Computed values

cubic MnAuSb (F-43m, No. 216), with the lattice vectors of MnPtSb
functional: GGA-PBE
net magnetization: 1.50 μ_B/atom

monoclinic HfTi₃VN₅ (Cm, No. 8), (100) plane strained biaxially by +2%, remaining dimensions unchanged
functional: MACE-MPA-0 (machine-learned potential)
elastic strain energy: 13.57 meV atom⁻¹
avg. in-plane stress (+ = tension): 10.49 GPa

cubic Mg₂Ge
functional: GW (G0W0 from PBE)
computed energy gap: 0.57 eV
lab value: band gap 0.53 eV (300 K, indirect)

orthorhombic ordered NiGe₀.₅Si₀.₅ (Pmc2₁, No. 26), ε_[001] = +3%, uniaxial
functional: GGA-PBE
remark: doubtful
elastic strain energy: 5.837 meV atom⁻¹

CoNi2Cu4 (Imm2), +1.5% uniaxial strain along [010]
functional: EAM (force field)
volume per atom: 11.5 A^3/atom

tetragonal Co₃Cu₃Cd₂N₂ (P-4m2, No. 115)
functional: GGA-PBEsol
net magnetization: 0.19 μ_B/atom

hexagonal CoCuSn₂ (P-6m2, No. 187), ε_[11-20] = -1%, uniaxial
functional: GGA-PBE
unit cell dimension a: 4.071 Å
cell parameter along the c axis: 10.18 Å
volumetric mass density: 8.239 g cm⁻³
average nearest-neighbor distance ⟨dNN⟩: 2.572 Å
shortest Co nearest-neighbour distance: 2.462 Å
maximum first-shell bond length around cobalt: 2.651 Å

monoclinic ordered In₀.₂Ga₀.₆Al₀.₂N (Cm, No. 8), ε_[100] = +1%, uniaxial
functional: SevenNet-l3i5+D3(BJ) (machine-learned potential)
volume per atom: 12.1 A^3/atom

cubic ReO₃
functional: r²SCAN
remark: without LO-TO splitting
highest optical phonon frequency at Γ: 693 1/cm

Sr2HfNbO6 (P4/mmm)
functional: MACE-MPA-0 (machine-learned potential)
formation energy per atom: -3.19 eV/atom

tetragonal ordered W₀.₅Mo₀.₅O₃ (P4/n, No. 85), ε_[100] = -0.75%, uniaxial
functional: vdW-DF-cx
remark: doubtful
directionally averaged hole effective mass (harmonic mean): 1.128 m_0

ordered Hf₀.₅Zr₀.₅Se₂, 2D form, uniaxial ε = -1.5% along the shortest lattice translation
functional: GGA-PBEsol
in-plane transverse strain: 0.294 %

rhombohedral Bi₂RuFeO₆ (R3, No. 146), +2% biaxial strain parallel to (0001)
functional: GGA-PBEsol
unit cell dimension a: 5.730 Å
cell parameter along the c axis: 12.85 Å
volumetric mass density: 9.146 g cm⁻³
average nearest-neighbor distance ⟨dNN⟩: 2.089 Å
shortest Ru nearest-neighbour distance: 2.033 Å
maximum first-shell bond length around ruthenium: 2.035 Å

monoclinic ordered Ga₀.₅Al₀.₅P (Cm, No. 8), +3% biaxial strain parallel to (010)
functional: MACE-MPA-0 (machine-learned potential)
elastic strain energy: 19.93 meV atom⁻¹
avg. in-plane stress (+ = tension): 5.026 GPa

TaW2MoS8 (P-6m2)
functional: LDA
DOS near EF (about ±0.4 eV): 0.175 states/eV per atom

tetragonal CdTeMoO₆ (P-42₁m, No. 113), +1% biaxial strain parallel to (001)
functional: PET-MAD-S 1.6+D3(BJ) (machine-learned potential)
minimum optical phonon frequency ω_min at the Γ point (imaginary modes negative): 44.50 1/cm

Ag5NiSn2 (Pmm2), -1% uniaxial strain along [100]
functional: PET-OMat-S (machine-learned potential)
volume per atom: 18.3 A^3/atom

hexagonal Ag₄NCl (P-6m2, No. 187), with the lattice vectors of Na₄NCl
functional: rev-vdW-DF2
average nearest-neighbor distance ⟨dNN⟩: 2.590 Å
average distance from the Ag site to its first coordination shell: 2.748 Å

monoclinic Zr₂NbCN₂ (Pm, No. 6)
functional: rVV10
volume per atom: 13.2 A^3/atom

triclinic ordered ZnSn₀.₂₅Ge₀.₂₅Si₀.₅N₂ (P1, No. 1), -2% biaxial strain parallel to (001)
functional: HSE06@PBE
computed direct gap Eg,dir: 3.492 eV

cubic Ru (Im-3m, No. 229)
functional: BLYP
remark: doubtful: the cell is unstable against strain in DFT
c11: 32.59 GPa
c12: 347.4 GPa
c44: 139.5 GPa

orthorhombic MoP₂ (Cmc2₁, No. 36)
functional: r²SCAN
unit cell dimension a: 3.163 Å
lattice parameter b: 11.19 Å
cell parameter along the c axis: 4.999 Å
volumetric mass density: 5.925 g cm⁻³
average nearest-neighbor distance ⟨dNN⟩: 2.263 Å
shortest Mo nearest-neighbour distance: 2.482 Å
lab value: a = 3.13, b = 11.12 Å (single crystal, single-crystal X-ray diffraction, on the paper's own axes)

rhombohedral ordered Sn₀.₂₅Si₀.₇₅ (R3m, No. 160)
functional: GFN1-xTB (tight binding)
volume per atom: 24.1 A^3/atom

monoclinic WNb₂VO₈ (Pm, No. 6), ε_[100] = +1.5%, uniaxial
functional: GGA-PBEsol
remark: doubtful
net magnetization: 0.14 μ_B/atom

ordered W₀.₂₅Mo₀.₇₅S₂, 2D form, uniaxial ε = +4.5% along the shortest lattice translation
functional: r²SCAN
valence band maximum below the vacuum level: 5.93 eV

tetragonal Ba₂TiSnO₆ (P4/mmm, No. 123), ε_[100] = +0.75%, uniaxial
functional: GGA-PBEsol
elastic strain energy: 0.502 meV atom⁻¹
uniaxial stress (+ tensile, − compressive): 1.770 GPa

monoclinic Ti₆AlN₇ (C2/m, No. 12)
functional: r²SCAN+SOC
computed energy gap: 0.00 eV

Al4As3Sb (Cm)
functional: LDA
directionally averaged hole effective mass (harmonic mean): 0.234 m_0
G_VRH: 39.54 GPa
E_Hill: 99.53 GPa
polycrystalline Poisson's ratio ν (Hill average): 0.259
Vickers hardness predicted by an empirical model: 5.971 GPa

cubic VN
functional: WC
DOS near EF (about ±0.2 eV): 0.824 states/eV per atom
mean Fermi velocity ⟨vF⟩: 4.490 10⁵ m/s

hexagonal MgCo₆Si₆ (P6/mmm, No. 191), with the lattice vectors of MgCo₆Ge₆
functional: GGA-PBE
DOS near EF (about ±0.4 eV): 0.557 states/eV per atom

tetragonal TiNb₂MoCo₈ (P-4m2, No. 115), +2% biaxial strain parallel to (100)
functional: PET-OMat-S (machine-learned potential)
elastic strain energy: 11.07 meV atom⁻¹
avg. in-plane stress (+ = tension): 6.687 GPa

TlGaPAs (R3m)
functional: LDA
remark: doubtful
DOS near EF (about ±0.2 eV): 0.046 states/eV per atom